DFT results

OsZrP (space group Pnma, #62) by r2SCAN => atomic volume 15 Å^3/atom
NbTaO4Cl2 (space group Pm, #6) by HSE06+D3 => atomic volume 15 Å^3/atom
PtSbS (space group Pmn2_1, #31) by r2SCAN => atomic volume 21 Å^3/atom
NaAgPo6 (space group Pm-3m) by r2SCAN+rVV10 => atomic volume 33 Å^3/atom
Ge2SbSeBr2 (space group P-3m1) by HSE06+D3 => atomic volume 27 Å^3/atom
SnPdLi2 (space group F-43m, #216) by r2SCAN => atomic volume 16 Å^3/atom
LaBaNaCl6 (space group P3, #143) by r2SCAN+rVV10 => atomic volume 26 Å^3/atom
Hg2PCl2 (space group C2/m, #12) by r2SCAN+rVV10 => atomic volume 24 Å^3/atom
Sm2HgGe2 (space group P4/mbm) by r2SCAN => atomic volume 24 Å^3/atom
GeICl4 (space group P-1) by optB86b-vdW => atomic volume 32 Å^3/atom
Cu8Li15As6 (space group R-3m, #166) by BEEF-vdW => atomic volume 14 Å^3/atom
AlInPbSe3 (space group P3m1, #156) by optB86b-vdW => atomic volume 25 Å^3/atom
Ni2BaSi (space group Pmmn, #59) by r2SCAN => atomic volume 20 Å^3/atom
ScLaSrO4 (space group Cmc2_1, #36) by r2SCAN => atomic volume 15 Å^3/atom
Li2CaSiO4 (space group I-42m) by r2SCAN => atomic volume 10 Å^3/atom; vs experimental value: volume = 10.33 Å³/atom (diffraction)
CuAuTe (space group Cmcm) by r2SCAN+rVV10 => atomic volume 22 Å^3/atom
WO3 (space group Ima2, #46) by r2SCAN+U => atomic volume 14 Å^3/atom; vs experimental value: WO3 (P21/c): volume = 13.22 Å³/atom (diffraction)
Rb2HfSe3 (space group Cmcm) by r2SCAN+rVV10 => atomic volume 34 Å^3/atom
Eu2SnCl6 (space group P-62m) by r2SCAN => atomic volume 25 Å^3/atom
Re2C (space group P6_3/mmc, #194) by PBEsol => atomic volume 11 Å^3/atom
K2TaO2(PO4) (space group Pnma) by r2SCAN+rVV10 => atomic volume 15 Å^3/atom
VSi (space group Cmcm) by r2SCAN => atomic volume 13 Å^3/atom
Rh2YSi (space group R-3m, #166) by r2SCAN+rVV10 => atomic volume 16 Å^3/atom
PtPdMgLi (space group F-43m, #216) by r2SCAN => atomic volume 14 Å^3/atom